{"formula": "monoclinic NbNiPt", "sg": "C2/c", "xc": "HSEsol", "density of states within about 0.2 eV of the Fermi level [states/eV per atom]": 0.503}
{"formula": "AgLiCdO2", "sg": "P3m1", "xc": "MS-PBEl", "formation energy [eV/atom]": -0.7}
{"formula": "orthorhombic HgZn2Sn2Te5", "sg": "Imm2", "xc": "DFT-PBEsol", "remark": "doubtful", "density of states within about 0.2 eV of the Fermi level [states/eV per atom]": 0.279}
{"formula": "trigonal TiAs2O6F2", "sg": "P-3", "xc": "DFT (LDA)", "formation energy [eV/atom]": -2.1}
{"formula": "rhombohedral CsYSTe", "sg": "R3m", "xc": "TM", "mean electron effective mass [m_e]": 0.46}
{"formula": "monoclinic PbNbP2O8", "sg": "C2/m", "xc": "DFT-PBEsol", "remark": "doubtful: a missing or small moment may come from starting with too little spin, or none", "density of states within about 0.4 eV of the Fermi level [states/eV per atom]": 0.474}
{"formula": "trigonal MgCaNi2P2", "sg": "P-3m1", "xc": "WC", "density of states within about 0.2 eV of the Fermi level [states/eV per atom]": 0.458}
{"formula": "La2Br4ICl", "sg": "Amm2", "case": "at 2 GPa", "xc": "DFT-PBEsol", "lowest optical phonon at the zone centre (negative if imaginary) [cm⁻¹]": 56.92, "mean electronic relative permittivity": 5.110, "long-wavelength refractive index (mean over directions)": 2.261}
{"formula": "cubic perovskite CaFeO3", "case": "keeping the SrFeO3 lattice", "xc": "PBEsol+SOC", "density of states within about 0.2 eV of the Fermi level [states/eV per atom]": 0.230, "largest spin moment on one atom [μB]": 2.863, "largest orbital moment on one atom, in size [μB]": 0.024, "experiment": "CaFeO3 (Pnma): ordered moment 3.5 μB (for Fe, the larger of two Fe moments, in a spiral model, at 15 K, by neutron diffraction, on a powder)"}
{"formula": "trigonal Pd3TeS2Se3", "sg": "P3m1", "xc": "r2SCAN+D3(BJ)", "volume [Å³/atom]": 19}
{"formula": "cubic Sr3AuN", "sg": "Pm-3m", "xc": "PET-OMAD-S (machine-learned potential)", "formation energy [eV/atom]": -0.6}
{"formula": "rhombohedral Sr2Au3Ge", "sg": "R-3m", "case": "+1.5% (0001) biaxial strain", "xc": "HISS", "lowest optical phonon at the zone centre (negative if imaginary) [cm⁻¹]": 32.08}
{"formula": "tetragonal Mo2IrNi", "sg": "I4/mmm", "xc": "optPBE-vdW", "density of states within about 0.2 eV of the Fermi level [states/eV per atom]": 0.998, "mean Fermi velocity [10⁵ m/s]": 3.177}
{"formula": "orthorhombic Y2InGe", "sg": "Amm2", "xc": "DFT (r2SCAN)", "formation energy [eV/atom]": -0.8}
{"formula": "monoclinic LaSeS", "sg": "Cm", "xc": "DFT-PBEsol", "shear modulus (Hill average) [GPa]": 21.38, "Young's modulus (Hill average) [GPa]": 56.12, "highest zone-centre vibration of the computed cell [cm⁻¹]": 391.6, "energy of mixing from LaSe2 and LaS2 in the Immm structure [meV/atom]": 15.26, "Poisson's ratio (Hill average)": 0.312, "longitudinal speed of sound in a polycrystal [km/s]": 3.901}
{"formula": "cubic Ca2AlTaO6", "sg": "Fm-3m", "xc": "DFT-PBEsol", "formation energy [eV/atom]": -3.1}